Calculated properties

Formula; Space group; System; Functional; Remark; Result; lab value
W5Nb4; P-3m1; -; DFT-LDA; doubtful; density of electronic states g(E) within roughly 0.2 eV on either side of the Fermi level 0.487 states/eV per atom; -
V4ZnC2P; P-6m2; on the lattice of V4AlC2P; r2SCAN meta-GGA; -; "300 K lattice-scattering resistivity in the basal plane 37.91 μΩ cm; ρc (phonon-limited, 300 K) 36.21 μΩ cm; electron-phonon coupling constant λ 0.260; electronic MFP λe (T = 300 K) 6.180 nm"; -
SnNiP; F-43m; -; GGA-PBEsol; without LO-TO splitting; top zone-centre optical mode 193 cm⁻¹; -
Cd3MgSeTe3; P3m1; uniaxial [11-20] strain of +1.5%; PBEsol+D3(BJ); -; "energy difference ΔE with respect to the unstrained lattice 0.702 meV per atom; uniaxial stress (tension positive) 0.522 GPa"; -
TiSn4S4Se6; P3m1; -; DFT-LDA; doubtful: it includes the strain energy of another functional's geometry; formation enthalpy -0.54 eV per atom; -
Zr2S3Te; P3m1; -0.5% (0001) biaxial strain; LAK; -; density of electronic states g(E) within roughly 0.2 eV on either side of the Fermi level 0.206 states/eV per atom; -
GaCo2Fe; Fm-3m; -; HSE06 hybrid DFT; -; V/N 12.2 Å3/atom; volume = 11.80 Å³/atom (diffraction)
A15 molybdenum; -; -; GGA-PBEsol; -; "electron-phonon coupling constant λ 0.442; electronic MFP λe (T = 300 K) 5.703 nm"; Mo (Im-3m): electron–phonon coupling constant = 0.41 (by McMillan's formula, inverted McMillan formula from Tc and the Debye temperature)